Sn$_2$SeTe (P4/mmm, #123)
functional: PBEsol
formation energy: -0.3 eV per atom

AgBiCl$_4$, two-dimensional crystal, on the lattice of NaBiCl4
functional: r²SCAN
remark: doubtful
hole mass (harmonic mean over directions): 1.446 m_e

GaSbSe$_2$Te, two-dimensional crystal, +3% biaxial strain in its plane
functional: PBEsol
energy relative to the unstrained cell: 12.66 meV/atom
mean in-plane stress, positive in tension: 2.480 N/m

Ti$_2$SiGe (C2/m, #12)
functional: RPBE
bulk modulus: 114 GPa

SrAl2ZrO6 (Imm2), -0.8% biaxial strain in the (001) plane
functional: PBE
mean electron effective mass: 1.24 electron masses

tetragonal Zn$_3$P$_2$
functional: HSE06@PBE
theoretical band gap: 1.0 eV
observed: band gap 1.5 eV (300 K, direct)

Ag$_3$Cu$_3$Al$_2$ (R-3m, #166)
functional: PBE
volume: 15 Å³ per atom

PdPt$_3$Ge$_2$Si$_2$ (Pm, #6), +2.4% biaxial strain in the (001) plane
functional: r²SCAN
density of states within about 0.2 eV of the Fermi level: 0.241 states/eV per atom

CeLaSb2Te2 (P4mm), -1.5% uniaxial strain along [100], other dimensions held
functional: PBEsol
net magnetic moment: 0.1 μB per atom

Hg$_2$SeTe (Amm2, #38), on the lattice of Cd2SeTe
functional: PBE
mean distance to the nearest neighbour: 2.814 Å
mean distance from the Hg site to its 5 nearest neighbours: 2.917 Å

Ba$_2$TiSnO$_6$ (P4/mmm, #123), on the lattice of Sr2TiSnO6
functional: LDA
mean distance to the nearest neighbour: 2.106 Å
mean distance from the Ba site to its 12 nearest neighbours: 2.789 Å

RuAl$_5$Cu (P-6m2, #187)
functional: PBE
density of states within about 0.4 eV of the Fermi level: 0.445 states/eV per atom

AlBN$_2$ (P3m1, #156), -1.5% biaxial strain in the (0001) plane
functional: r²SCAN
theoretical smallest direct gap: 4.910 eV

Li$_3$La (Fm-3m, #225)
functional: WC
volume: 26 Å³ per atom

In$_4$PAs$_3$ (Cm, #8)
functional: PBEsol
volume: 28 Å³ per atom

alpha-LiFeO2-type LiInO$_2$
functional: PET-OMAD-S (machine-learned potential)
volume: 11 Å³ per atom

CoMo$_2$ (Fmmm, #69)
functional: vdW-DF-cx
volume: 14 Å³ per atom

Pb2CGe (R3m)
functional: LAK
theoretical band gap: 0.0 eV

HfTi2VSe8 (P2/m)
functional: PBE
spin polarisation near the Fermi level: 43.96 %
largest spin moment on one atom: 1.544 μB

TeMoO$_6$ (P4/mmm, #123)
functional: MACE-MPA-0 (machine-learned potential)
volume: 14 Å³ per atom

Sn$_2$GeSi (P-4m2, #115), at 1.5 GPa
functional: PET-MAD-S 1.6 (machine-learned potential)
remark: without LO-TO splitting
highest zone-center phonon frequency: 336 cm⁻¹

ReSeTe, two-dimensional crystal
functional: SevenNet-l3i5 (machine-learned potential)
remark: without LO-TO splitting
highest zone-center phonon frequency: 261 cm⁻¹

AlN (F-43m), +2% biaxial strain in the (111) plane
functional: PBE+D3(BJ)-ATM
remark: without LO-TO splitting
highest zone-center phonon frequency: 637 cm⁻¹
observed: AlN (F-43m): highest zone-centre phonon 646 cm⁻¹ (film, infrared spectroscopic ellipsometry)

GaAlO3 (Pm-3m)
functional: PBEsol
formation energy: -1.6 eV per atom